Simulation summary

[the study of adsorption in HSE06 (starting from r²SCAN+rVV10's structures)] AgCd2InSe4 (space group I-42m, No. 121), (101)-oriented surface: HSE06 adsorption energy of CO = -0.17 eV
[r²SCAN+rVV10] Sc5Te2 (space group Cmcm, No. 63) (remark: the magnetic order is undecided): total magnetic moment per atom = 0.16 μB per atom
[DFT-r2SCAN] Na3AlP2 (space group Ibam, No. 72), (010)-oriented surface: surface energy = 0.37 J m-2
[the study of a defect (r²SCAN, against HSE06's band edges)] BeSnAsP (space group Cc, No. 9), Sb_As: defect formation energy (DFE) with E_F at the center of the band gap, under defect-favoring growth conditions = 0.37 eV
[DFT-r2SCAN] beta-calcium tetraborate: bulk modulus B_0 = 144 GPa
[r²SCAN+rVV10] LiFePO4 (space group Pnma): total magnetic moment per atom = 0.00 μB per atom [experiment: saturation moment per atom = 0.6286 μB (orthorhombic olivine, single crystal, in a saturating field, 5 K, pulsed-field magnetization)]
[DFT-r2SCAN] Tl4Nb4O13 (space group F-43m): highest magnetic moment on any atom = 0.57 μB, magnetization = 0.08 T, Fermi-level spin polarization magnitude = 8 %
[DFT-r2SCAN] Nb5GaSb2 (space group I4/mcm, No. 140): bulk modulus B_0 = 174 GPa
[the study of doping limits (r²SCAN, against HSE06's band edges)] kesterite Ag2ZnSiSe4: n-type doping limit below the conduction band minimum = 0.731 eV, p-type Fermi-level pinning energy above the valence-band maximum = 0.24 eV
[r²SCAN+rVV10] antifluorite distrontium silicide: mass density = 3.08 g cm⁻³, decomposition energy ΔE_d (compound minus competing phases) = 19 meV atom⁻¹, E_coh = 3.36 eV per atom
[DFT-PBEsol] AlB2-type tantalum diboride (space group P6/mmm, No. 191): mean atomic volume = 9.0 Å³/atom [experiment: volume = 8.93 Å³/atom (diffraction)]
[HSE06 with spin-orbit coupling where it matters, over all directions] BaMgO2 (space group P3121, No. 152): average electron effective mass = 0.45 m_0
[DFT-r2SCAN] Ag3VO4 (space group I-42m), (110) surface: surface energy = 0.46 J m-2
[r²SCAN+U] SrFe2O(PO4)2 (space group Pnma, No. 62), species: O2: O2 release energy = 3.49 eV per molecule, mass of O2 liberated in step 1 per unit mass of starting material = 2.8 %
[DFT-r2SCAN] Cu4ZnGe2S7 (space group Cc, No. 9), (31-1)-oriented surface (remark: may be polar): surface energy = 0.49 J m-2
[r²SCAN+rVV10] Ag2GeSeS2 (space group Cmc21): mass density = 5.17 g cm⁻³, decomposition energy ΔE_d (compound minus competing phases) = 19 meV atom⁻¹, E_coh = 3.47 eV per atom